Calculated properties

* calcium tin oxide (Ca6SnO8) [Cmmm]: HSE V/N 14 A^3/atom
* BaTe3O9 [Pnma]: HSE calculated bandgap 3.5 eV
* MgTiTeO6 [P42nm]: r²SCAN magnetic moment 0.0 μB per atom
* Y11MnGa20O48 [C2]: r2SCANh calculated minimum vertical gap between the valence and conduction bands 2.35 eV, E_hull (compound itself excluded from the hull) 20 meV per atom
* NaCd26Se26At [F-43m]: HSE calculated bandgap 1.5 eV
* ordered GaSb0.25P0.75 [P63mc]: r2SCAN+rVV10 magnetic moment 0.0 μB per atom
* La3ReO6Cl3(11-21) surface [P63/m]: r2SCAN+rVV10 γ_surf 0.9 J m⁻²
* monoclinic Cd(OH)2: r²SCAN bulk elastic modulus 64 GPa; vs experiment: Cd(OH)2 (P-3m1): bulk modulus = 37.6 GPa (powder, 300 K, X-ray diffraction in a diamond anvil cell)